First-principles data

compound & symmetry & system & experiment & method & remark & result \\
\hline
RuCo$_{2}$NiRhAl$_{5}$ & Amm2 & - & - & r²SCAN & - & density ρ 6.994 g/cc; average nearest-neighbor distance 2.477 Å; unit-cell edge length a 2.965 Å; lattice parameter b 4.064 Å; unit-cell edge length c 20.31 Å; mean distance d$_{avg}$ of the 14 nearest atoms from the Rh site 2.692 Å \\
CdIn$_{5}$Zn$_{2}$ & I4/mmm & - & - & r²SCAN & - & density ρ 7.448 g/cc; average nearest-neighbor distance 3.167 Å; unit-cell edge length a 6.427 Å; unit-cell edge length c 8.822 Å; mean distance d$_{avg}$ of the 14 nearest atoms from the In site 3.358 Å \\
AuInOSe & P4mm & - & - & PBEsol & - & density ρ 9.359 g/cc; average nearest-neighbor distance 2.264 Å; unit-cell edge length a 3.817 Å; unit-cell edge length c 9.905 Å; mean distance d$_{avg}$ of the 6 nearest atoms from the O site 2.537 Å \\
YHf2NbO8 & I-4m2 & - & - & HSE06 & - & density ρ 6.888 g/cc; average nearest-neighbor distance 1.963 Å; unit-cell edge length a 6.835 Å; unit-cell edge length c 6.882 Å; mean distance d$_{avg}$ of the 4 nearest atoms from the Y site 2.094 Å \\
Cl & I4/mmm & - & Cl2 (orthorhombic, Cmce): density = 2.03 g/cm³ & r2SCAN+rVV10 & - & density ρ 2.658 g/cc; average nearest-neighbor distance 2.596 Å; unit-cell edge length a 2.596 Å; unit-cell edge length c 6.571 Å; mean distance d$_{avg}$ of the 4 nearest atoms from the Cl site 2.596 Å \\
U$_{2}$Ru$_{3}$Al & P6$_{3}$/mmc & - & - & PBEsol & - & density ρ 13.61 g/cc; average nearest-neighbor distance 2.547 Å; unit-cell edge length a 5.528 Å; unit-cell edge length c 7.436 Å; mean distance d$_{avg}$ of the 12 nearest atoms from the Ru site 2.832 Å \\
HgHO & C2/m & - & - & rev-vdW-DF2 & - & density ρ 6.980 g/cc; average nearest-neighbor distance 1.659 Å; unit-cell edge length a 6.086 Å; lattice parameter b 4.001 Å; unit-cell edge length c 8.597 Å; cell angle beta (conventional cell) 98.46 ° \\
AuCrS2 & P2/c, #13 & - & - & PBEsol & not the ground state & density ρ 7.256 g/cc; average nearest-neighbor distance 2.321 Å; unit-cell edge length a 6.911 Å; lattice parameter b 3.482 Å; unit-cell edge length c 6.028 Å; cell angle beta (conventional cell) 98.94 ° \\
TlSe-type InGaSe$_{2}$ & - & initially I4cm & a = 8.051, c = 6.317 Å (X-ray diffraction) & r²SCAN & - & density ρ 5.510 g/cc; average nearest-neighbor distance 2.572 Å; unit-cell edge length a 8.232 Å; unit-cell edge length c 6.091 Å; shortest distance between gallium and a neighbouring atom 2.414 Å \\
double perovskite Ba$_{2}$LuRuO$_{6}$ & - & initially R-3 & a = 8.272 Å (diffraction) & HSE06 & not the ground state & density ρ 7.566 g/cc; average nearest-neighbor distance 2.168 Å; unit-cell edge length a 8.280 Å; shortest distance between ruthenium and a neighbouring atom 1.947 Å \\
TaB & Pnma & - & TaB (orthorhombic, Cmcm): density = 14.2 g/cm³ (298 K) & r²SCAN & - & density ρ 14.16 g/cc; average nearest-neighbor distance 2.144 Å; unit-cell edge length a 6.108 Å; lattice parameter b 3.166 Å; unit-cell edge length c 4.651 Å; mean distance d$_{avg}$ of the 7 nearest atoms from the Ta site 2.421 Å \\
LuZrN$_{2}$ & P4/mmm & - & - & r²SCAN & - & density ρ 9.700 g/cc; average nearest-neighbor distance 2.325 Å; unit-cell edge length a 3.291 Å; unit-cell edge length c 4.650 Å; mean distance d$_{avg}$ of the 6 nearest atoms from the Lu site 2.326 Å \\
D024 HfPd3 & P63/mmc & - & a = 5.593, c = 9.193 Å (D0_24) & PBEsol & - & density ρ 13.35 g/cc; average nearest-neighbor distance 2.777 Å; unit-cell edge length a 5.588 Å; unit-cell edge length c 9.160 Å; mean distance d$_{avg}$ of the 12 nearest atoms from the Hf site 2.801 Å \\
AgGe & P6/mmm & - & - & r²SCAN & - & density ρ 7.320 g/cc; average nearest-neighbor distance 2.764 Å; unit-cell edge length a 5.662 Å; unit-cell edge length c 4.425 Å; mean distance d$_{avg}$ of the 6 nearest atoms from the Ge site 2.777 Å \\
Ca$_{3}$In$_{2}$O$_{6}$ & I4/mmm & - & - & HSE06 & - & density ρ 4.646 g/cc; average nearest-neighbor distance 2.116 Å; unit-cell edge length a 4.054 Å; unit-cell edge length c 19.39 Å; mean distance d$_{avg}$ of the 5 nearest atoms from the In site 2.065 Å \\
Ge$_{2}$ZnO$_{3}$ & P2$_{1}$/m & - & - & r2SCAN+rVV10 & - & density ρ 5.056 g/cc; average nearest-neighbor distance 1.954 Å; unit-cell edge length a 5.427 Å; lattice parameter b 4.011 Å; unit-cell edge length c 7.839 Å; cell angle beta (conventional cell) 95.26 ° \\